Task: estimate the GGA-PBE result for Ni₅Pr in P6/mmm (remark: 4f moments left out).
Answer: spin moment of Ni 0.38 μB

Q: What does HSE06+D3 give for Ba₅O₁₅Ta₄ in P-3m1?
A: The calculated least direct gap is 4.61 eV.

In experiments on CrS (C2/c), the formation enthalpy is -155.6 kJ/mol, or -0.8063 eV/atom (monoclinic, 298 K).
Q: What does BEEF-vdW, with its ensemble's spread give for CrS in C2/c?
A: The formation energy is -0.59 eV per atom.

In the lab, TiC (Fm-3m) shows a volume of 10.13 Å³/atom (diffraction).
Q: What does revPBE give for rock-salt TiC in Fm-3m?
A: The volume is 10.3 Å³ per atom.

Task: estimate the PBE+D3 result for AlCCr₂ MAX phase.
Answer: elastic constant C33 380 GPa, elastic constant C44 146 GPa and elastic constant C66 149 GPa

Task: estimate the GGA-PBEsol result for PbSe₂Ta in P-6m2.
Answer: magnetic moment 0.00 μB per atom

As measured, O2Ru (P42/mnm) has a band gap of 0 eV (a metal, no gap).
Q: What does AM05 give for O₂Ru in Pa-3?
A: The calculated band gap is 0.00 eV.

Experimentally, Bi2Nb2O9Sr (Cmc21) has a band gap of 3.43 eV (orthorhombic).
Q: What does AM05 give for Aurivillius-phase Bi₂Nb₂O₉Sr in Cmc2₁?
A: The calculated least direct gap is 2.45 eV.

Q: What does r²SCAN give for Al₂H₂O₆Si in Pnma?
A: The cohesive energy is 5.66 eV per atom.

Experiment gives Co (P63/mmc) an ordered moment of 1.71 μB (powder, for Co).
Q: What does LAK give for hcp Co in P63/mmc?
A: The spin moment of Co is 2.07 μB.

Measurements on CdS (F-43m) find a = 5.838 Å (zincblende).
Task: estimate the r2SCAN+rVV10 result for zinc-blende CdS in F-43m.
Answer: lattice constant a 5.851 Å

As measured, CoCr2O4 (Fd-3m) has a band gap of 2.5 eV (single crystal, 10 K, optical conductivity onset from reflectivity).
Task: estimate the PBE+D3 result for spinel CoCr₂O₄ in Fd-3m (remark: D3 may have made this false).
Answer: calculated band gap 0.52 eV

Task: estimate the optB88-vdW result for CInTi₂ MAX phase (remark: the same as without the splitting, since it is a metal in optB88-vdW).
Answer: highest phonon at Γ with LO-TO splitting 622 cm⁻¹

As measured, ScB2 (P6/mmm) has a formation enthalpy of -63.3 kcal/mol (298 K).
Task: estimate the r²SCAN result for AlB2-type ScB2 in P6/mmm.
Answer: formation energy -0.91 eV per atom

Task: estimate the SCAN result for C49 Si₂Zr.
Answer: elastic constant C33 297 GPa, elastic constant C44 109 GPa and elastic constant C66 113 GPa

When C2CaMgO6 (R-3) is measured, the C33 is 113 GPa (dolomite, 298 K) and the C44 is 39.8 GPa (dolomite, 298 K).
Q: What does SCAN give for dolomite C₂CaMgO₆?
A: The elastic constant C33 is 121 GPa, the elastic constant C44 is 45.0 GPa and the elastic constant C66 is 72.8 GPa.